PET-OMat-S (machine-learned potential) gives Al₂Cu₄Ni (space group R3m) (+2.25% (0001) biaxial strain) a strain energy Es of 8.635 meV atom⁻¹ and an average in-plane stress (σxx + σyy)/2 (tensile > 0) of 4.727 GPa.
GGA-PBE gives Ru2PtNi (space group C2/m) a mean atomic volume of 13.6 A^3/atom.
GGA-PBE gives O₅Ta₂ (space group Pmmn) (-1% (010) biaxial strain) a CBM effective mass of 0.43 mₑ.
GGA-PBEsol predicts that Bi₂Ge₂SSeTe₃ (space group Cm) (under 2 GPa pressure) has an a-axis length of 13.02 Å, a cell parameter along the b axis of 5.840 Å, a c-axis lattice parameter of 9.166 Å, a mass density of 7.083 g/cm³, a nearest-neighbor distance averaged over all atoms of 2.713 Å and a shortest Ge–neighbor distance in the first coordination shell of 2.390 Å.
MACE-MPA-0 (machine-learned potential) predicts that Zr3Si3N8 (space group C2) has a bulk modulus B of 141 GPa.
GGA-PBEsol predicts that CuZr (space group Cm) (+1% biaxial strain in the (001) plane) has an average DOS within approximately ±0.2 eV of the Fermi level of 0.990 states/eV per atom.
vdW-DF-C09 predicts that Al₃C₅Hf₃ (space group P6₃/mmc) has an average DOS within approximately ±0.4 eV of the Fermi level of 0.083 states/eV per atom.
GGA-PBE predicts that BInNP (space group P3m1) (remark: without LO-TO splitting) has a top zone-centre optical mode of 905 1/cm.
PW91 predicts that CoNiSn₂ (space group Pnnm) has an average DOS within approximately ±0.2 eV of the Fermi level of 0.640 states/eV per atom.
PET-MAD-S 1.6 (machine-learned potential) predicts that NbTiGeSi3 (space group C2) has a mean atomic volume of 14.6 A^3/atom.
RPBE gives RhCu3 (space group R-3m) (remark: doubtful: it includes the strain energy of another functional's geometry) a ΔEf of 0.04 eV/atom.
non-SCC DFTB (tight binding) gives alpha-cristobalite O₂Si a mean atomic volume of 13.5 A^3/atom. Measurements on it find a volume of 14.27 Å³/atom (diffraction).
GGA-PBE gives a sheet of Mo2SSe3 (+3% uniaxial strain along a shortest lattice vector, other dimensions held) a calculated smallest valence-to-conduction band gap at the same k-point of 1.330 eV.
GGA-PBEsol predicts that Al₄As₃P (space group Pmm2) (+3% (001) biaxial strain) (remark: without LO-TO splitting) has a top zone-centre optical mode of 398 1/cm.
PBEsol+D3(BJ) predicts that As₂Ga₃P (space group P3m1) has a bulk modulus B of 77 GPa.
LDA predicts that CsO3Cl (space group R3m) (on the lattice of RbO3Cl) has a single-crystal elastic constant C33 of 56.32 GPa, a single-crystal elastic constant C44 of 20.07 GPa, a Poisson's ratio (Voigt–Reuss–Hill average) of 0.316, a polycrystalline longitudinal elastic wave velocity vl of 4.124 km/s, an isotropic aggregate VS of 2.140 km/s and a Debye temperature from elastic constants of 284.6 K.
vdW-DF2 predicts that CoInNiZr₂ (space group Cmmm) (+1.5% biaxial (001) strain at constant perpendicular cell length) has an average DOS within approximately ±0.2 eV of the Fermi level of 0.676 states/eV per atom.
PET-OMAD-S (machine-learned potential) gives Cd₂SSe (space group P4/mmm) a ΔEf of -0.49 eV/atom.
GGA-PBEsol predicts that a two-dimensional (2D) nanosheet of ClGePSn (in-plane strain: +1.5%, biaxial) has a nearest-neighbor distance averaged over all atoms of 2.500 Å, a z_max − z_min of the atomic positions of 8.214 Å, a shortest Ge–neighbor distance in the first coordination shell of 2.433 Å and a longest Ge–X distance (X = first-shell neighbor) of 2.547 Å.
Tersoff (force field) gives 10H-CSi (space group P3m1) a mean atomic volume of 9.8 A^3/atom. In the lab, CSi (P3m1) shows a volume of 10.34 Å³/atom (diffraction).
r²SCAN predicts that Si₂TaZr (space group R3̄m) (-2% (0001) biaxial strain) has a Fermi-level density of states of 0.622 states/eV per atom, a strain energy Es of 7.710 meV atom⁻¹ and an average in-plane stress (σxx + σyy)/2 (tensile > 0) of -3.412 GPa.
GGA-PBEsol predicts that AgO₃Sb (space group R3̄) (keeping the NaSbO₃ lattice) has a single-crystal elastic constant C11 of 227.4 GPa, a single-crystal elastic constant C12 of 142.4 GPa, a single-crystal elastic constant C13 of 98.06 GPa, a single-crystal elastic constant C33 of 112.4 GPa and a single-crystal elastic constant C44 of -4.69 GPa.
GGA-PBEsol gives Co₃RuSi₄ (space group R3) an average DOS within approximately ±0.2 eV of the Fermi level of 0.625 states/eV per atom, a spin polarization ratio near the Fermi energy of -32.68 % and a largest local spin magnetic moment μ_spin of 0.253 Bohr magnetons.
r²SCAN predicts that P₂S₃Y₄ (space group P6̄m2) has a mean atomic volume of 24.9 A^3/atom.
GGA-PBE predicts that CaCdHg₆S₈ (space group P4̄2m) (under 8 GPa pressure) has a CBM effective mass of 0.07 mₑ.
r²SCAN gives GePb (space group I4̄m2) (keeping the SnGe lattice) an average DOS within approximately ±0.2 eV of the Fermi level of 0.412 states/eV per atom and a mean magnitude of the group velocity on the Fermi surface of 12.97 10⁵ m/s.
r²SCAN predicts that a sheet of TiSn2S3Se3 (-1% uniaxial strain along a shortest lattice vector) has a strain energy Es of 0.824 meV atom⁻¹ and a 2D uniaxial stress σ (positive in tension) of -0.615 N/m.
rVV10 gives HfS₂Se₂Sn (space group P3m1) a single-crystal elastic constant C33 of 37.98 GPa, a single-crystal elastic constant C44 of 8.50 GPa and a Poisson's ratio (Voigt–Reuss–Hill average) of 0.260.
LDA gives VSnS4 (space group P-3m1) a largest local spin magnetic moment μ_spin of 0.970 Bohr magnetons.
GGA-PBE predicts that Ga₂SeTe₃Tl₂ (space group Fmm2) (remark: doubtful: it includes the strain energy of another functional's geometry) has a ΔEf of -0.39 eV/atom.
GGA-PBEsol predicts that PdPtTi₂ (space group Pmm2) has an average DOS within approximately ±0.2 eV of the Fermi level of 1.085 states/eV per atom and a mean magnitude of the group velocity on the Fermi surface of 3.157 10⁵ m/s.
PW91 gives HfZrTi2N4 (space group Cmmm) (+1.5% biaxial strain in the (001) plane) a mean atomic volume of 11.1 A^3/atom.